DFT results

| Crystal | Space group | Method | Result | measured |
|---|---|---|---|---|
| CoPd5HfGe4 | Amm2 | PET-OMat-S (machine-learned potential) | Debye temperature from elastic constants 260.9 K | - |
| Ru | R-3m | PET-MAD-S 1.6 (machine-learned potential) | average volume per atom 13.5 Å³ per atom | Ru (P63/mmc): volume 13.57 Å³/atom (diffraction) |
| Sc4In2O | I4/mmm | DFT (r2SCAN) | unit-cell parameter a 4.329 Å; length of lattice vector c 15.29 Å; calculated density 4.933 g/cm^3; mean NN distance 2.495 Å; minimum nearest-neighbour distance 2.164 Å | - |
| HfGaTl2 | Fmmm | BEEF-vdW | average volume per atom 22.8 Å³ per atom | - |